orthorhombic Rh₅Pb₃ [Cmmm] / DFT-PBEsol / lowest Γ-point phonon frequency excluding acoustic modes (imaginary reported as negative) 66.07 cm-1
NiAs-type chromium(II) selenide / DFT-HSE06 (remark: not the ground state) / volume 19.3 A^3/atom [experiment: volume = 17.97 Å³/atom (diffraction)]